Calculated properties

| crystal | space group | case | theory | remark | result |
|---|---|---|---|---|---|
| (100)-oriented Ru2 Th1 Y1 surface | Amm2 | - | r2SCAN | - | surface energy per unit area 1.2 J/m² |
| B5 C2 N3 Sr1 | Cmcm | - | r2SCAN | - | density ρ 2.45 g/cm3; formation energy with respect to competing phases 30 meV/atom; cohesive energy of the solid 6.56 eV per atom |
| Ti8MoC6Sb2 | Cm | - | PBEsol | - | formation energy -0.8 eV per atom |
| Ag2 O11 Te4 | P-1 | - | r²SCANh | - | V/N 13 Å³/atom |
| NaAgAl2F8 | Amm2 | - | DD-RSH-CAM with spin-orbit coupling | - | calculated band gap 9.2 eV |
| antiperovskite La3InN | - | - | r2SCAN | - | formation energy -1.0 eV per atom |
| O10 Re2 Ti3 | P42/mnm | - | r²SCAN+U | - | formation energy -2.6 eV per atom |
| TaW4 | I4/m | pH: 0 | a Pourbaix diagram (r²SCAN, with tabulated energies of ions and oxides) | - | aqueous decomposition free energy ΔG_pbx at 0.3 V and pH 0 2.86 eV per atom; dissolved plus gaseous atom fraction on an O- and H-free basis (pH = 0, E = 0.3 V) 0.00 %; PBR based on oxygen-containing solid products (pH 0, 0.3 V) 3.3 |
| ZnInGa2As3Te | Pmn21 | - | r²SCAN+rVV10 | - | shear modulus 35 GPa; modulus of elasticity 90 GPa |
| (001)-oriented Cs1 Ir2 P2 surface | I4/mmm | - | r²SCAN+rVV10 | - | surface energy per unit area 0.5 J/m² |
| VSiO4 | Cmcm | - | r²SCAN+U | - | K0 124 GPa |
| zinc fluoroberyllate | I41/amd | - | HSE06 | - | calculated lowest direct bandgap 8.32 eV |
| Zr4GaSn3Po4 | P-42m | - | r2SCAN | - | formation energy -0.6 eV per atom |
| Cd1 Hg2 S4 Zn1 | I-42m | - | G0W0 with spin-orbit coupling | - | calculated band gap 1.4 eV |
| Bi3 La1 O4 S2 | Pm | - | r2SCAN | - | formation energy -1.6 eV per atom |
| Hf22 Mg1 N16 O24 U1 | P1 | - | the Bethe-Salpeter equation (on r²SCAN's bands) | - | BSE binding energy of the lowest singlet exciton 0.536 eV; energy of the lowest singlet exciton relative to the lowest triplet 664.2 meV |
| Cs4 Ir1 Si22 | P42/mmc | - | r2SCAN | - | shear modulus 52 GPa; modulus of elasticity 124 GPa |
| Ag32Po(SO4)8Te7 | R3 | - | r²SCANh | - | net magnetization 0.0 Bohr magnetons per atom |
| Bi1 Br4 Fe1 | P4/nnc | - | r2SCAN | - | shear modulus 4 GPa; modulus of elasticity 10 GPa |
| DyNi4Si | Cmmm | interstitial H | r2SCAN | 4f moments left out | interstitial hydrogen binding energy 0.20 eV; effective volume of one added hydrogen atom 2.7 Å3; change in total magnetization of the cell upon insertion of one H atom 0.00 μB |
| Ag1 Cu1 Si1 Te4 Zn1 | Pc | - | HSE06 | - | calculated band gap 1.7 eV |
| As1 Ni9 Si2 | Cmmm | - | r2SCAN | - | shear modulus 106 GPa; modulus of elasticity 276 GPa |
| Bi15 Ru1 Sb16 Sc32 | Pm-3m | - | r²SCAN+rVV10 | - | V/N 26 Å³/atom |
| Hg1 Mg3 S1 Se3 | R3m | - | r²SCAN+rVV10 | - | density ρ 4.36 g/cm3; formation energy with respect to competing phases 57 meV/atom; cohesive energy of the solid 3.34 eV per atom |